1. ordered Ta$_{1.5}$Nb$_{0.5}$Ni (Fmm2): MACE-MPA-0 (machine-learned potential) average volume per atom 16 Å³/atom
2. Y$_{3}$TaS$_{7}$ (Cmcm): PBEsol (remark: doubtful) hole eff. mass (directional harmonic avg.) 0.571 m0
3. Sc3GaO (Pmmm): HISS (remark: doubtful: it includes the strain energy of another functional's geometry) E − E(Pm-3m) 53.12 meV/atom
4. rhombohedral Bi2Te3 (R-3m), at 3 GPa: GFN1-xTB (tight binding) average volume per atom 29 Å³/atom; vs lab value: Bi2Te3 (R-3m) at ambient pressure: volume = 33.87 Å³/atom (diffraction)
5. RbLiAg2Te2 (P-3m1): optB88-vdW calculated energy gap 0.7 eV
6. Zr$_{2}$GaC (R-3m): PET-MAD-S 1.6 (machine-learned potential) E$_{form}$ -0.9 eV per atom
7. SrHOI (P63mc): LDA E$_{form}$ -2.2 eV per atom
8. CdAlSbSe (R3m): PBEsol lowest optical phonon frequency at Γ (imaginary shown as negative) 41.32 cm^-1